Calculated properties

We ran PBEsol on Al4B2As3Sb3 [P3m1, #156] (remark: without LO-TO splitting) and found that its top optical phonon is 592 cm-1. We ran HSE06 on KCl (potassium chloride) [P63/mmc, #194] (remark: without LO-TO splitting) and found that its top optical phonon is 149 cm-1. Experimentally, KCl (Fm-3m) has a highest zone-centre phonon of 145.4 cm⁻¹. We ran r2SCAN on Li2GeSe2Te [Imm2] (remark: without LO-TO splitting) and found that its top optical phonon is 361 cm-1. We ran r2SCAN+D4 on trigonal AgC2N3 (+3% uniaxial strain parallel to [1-100]) (remark: without LO-TO splitting) and found that its top optical phonon is 2404 cm-1. We ran optPBE-vdW on RbCrF6 (rubidium chromium fluoride) [R-3, #148] (remark: without LO-TO splitting) and found that its top optical phonon is 634 cm-1. We ran PET-OMat-S (machine-learned potential) on HgAl2Se2Te2 [C2, #5] (remark: without LO-TO splitting) and found that its top optical phonon is 347 cm-1. We ran MACE-MPA-0 (machine-learned potential) on BaPtN (barium platinum nitride) [P42/mmc, #131] (remark: without LO-TO splitting) and found that its top optical phonon is 686 cm-1. We ran r2SCAN+rVV10 on SnGe3SeTe3 [Pm] (-1.5% biaxial strain in the (001) plane) (remark: without LO-TO splitting) and found that its top optical phonon is 213 cm-1. When RuAl5 intermetallic [P-62m, #189] is calculated with HISS (remark: without LO-TO splitting), the top optical phonon is 423 cm-1. We ran PET-OMat-S (machine-learned potential) on PtAl4Si (platinum aluminum silicide) [P4/mmm, #123] (remark: without LO-TO splitting) and found that its top optical phonon is 314 cm-1. When Ta4NbCN4 [P3m1, #156] is calculated with MACE-MPA-0 (machine-learned potential) (remark: without LO-TO splitting), the top optical phonon is 511 cm-1. When GaAlNAs [Cc, #9] is calculated with PET-OMat-S (machine-learned potential) (remark: without LO-TO splitting), the top optical phonon is 622 cm-1. When YRhCoP2 (yttrium rhodium cobalt phosphide) [I-4m2, #119] is calculated with PBEsol (remark: not the ground state; without LO-TO splitting), the top optical phonon is 411 cm-1. When NbMo2 intermetallic [Fd-3m, #227] is calculated with SevenNet-l3i5 (machine-learned potential) (remark: without LO-TO splitting), the top optical phonon is 241 cm-1. We ran PET-MAD-S 1.6 (machine-learned potential) on Ba2N (barium nitride) [P4/nmm, #129] (remark: without LO-TO splitting) and found that its top optical phonon is 507 cm-1. When LuTaO4 (lutetium tantalum oxide) [Cmcm, #63] is calculated with r2SCAN (remark: without LO-TO splitting), the top optical phonon is 916 cm-1. We ran PBEsol on TiVCN [P4mm, #99] (remark: without LO-TO splitting) and found that its top optical phonon is 693 cm-1. When Cu6InGa [P-6m2] is calculated with PET-MAD-S 1.6 (machine-learned potential) (remark: without LO-TO splitting), the top optical phonon is 233 cm-1. When Zr4Si2CN [P-3m1, #164] ((0001) biaxial strain, ε∥ = -2.25%, ε⊥ = 0) is calculated with HSE06 (remark: without LO-TO splitting), the top optical phonon is 617 cm-1. We ran PBEsol on Ag2Cu3Al2 [C2/m] (remark: without LO-TO splitting) and found that its top optical phonon is 279 cm-1. When HfTiN2S [I4mm, #107] is calculated with r2SCAN (remark: without LO-TO splitting), the top optical phonon is 676 cm-1. When Ba2MgS2Br2 [I4/mmm, #139] is calculated with PBEsol (remark: without LO-TO splitting), the top optical phonon is 382 cm-1. We ran PBEsol on Ba4CdTe5 [I4/mmm] (remark: without LO-TO splitting) and found that its top optical phonon is 157 cm-1. We ran PET-MAD-S 1.6 (machine-learned potential) on Zn2Si (zinc silicide) [Fm-3m, #225] (remark: without LO-TO splitting) and found that its top optical phonon is 211 cm-1. When ordered In0.2Al0.8N [R-3m, #166] (at 8 GPa) is calculated with PBEsol (remark: without LO-TO splitting), the top optical phonon is 818 cm-1. When YInS2 (yttrium indium sulfide) [R-3m, #166] is calculated with MACE-MPA-0 (machine-learned potential) (remark: without LO-TO splitting), the top optical phonon is 257 cm-1. When HfZrCo2Zn intermetallic [Imm2, #44] is calculated with r2SCAN (remark: without LO-TO splitting), the top optical phonon is 254 cm-1. We ran r2SCAN on Pb3S2Se [I4/mmm, #139] (at 1 GPa) (remark: without LO-TO splitting) and found that its top optical phonon is 189 cm-1. We ran PET-OMat-S (machine-learned potential) on Ti6HfNb2In3 [Cmmm] (+2.4% biaxial strain in the (001) plane, other dimensions held) (remark: without LO-TO splitting) and found that its top optical phonon is 220 cm-1. When TlSiS3 [P-31m] (+1% biaxial strain in the (0001) plane) is calculated with PET-OMAD-S+D3(BJ) (machine-learned potential) (remark: without LO-TO splitting), the top optical phonon is 535 cm-1. We ran PBEsol on InAl2PAs2 [Immm, #71] (remark: without LO-TO splitting) and found that its top optical phonon is 282 cm-1. We ran PBEsol on ZrVWSi6 [Fmm2] (remark: without LO-TO splitting) and found that its top optical phonon is 401 cm-1.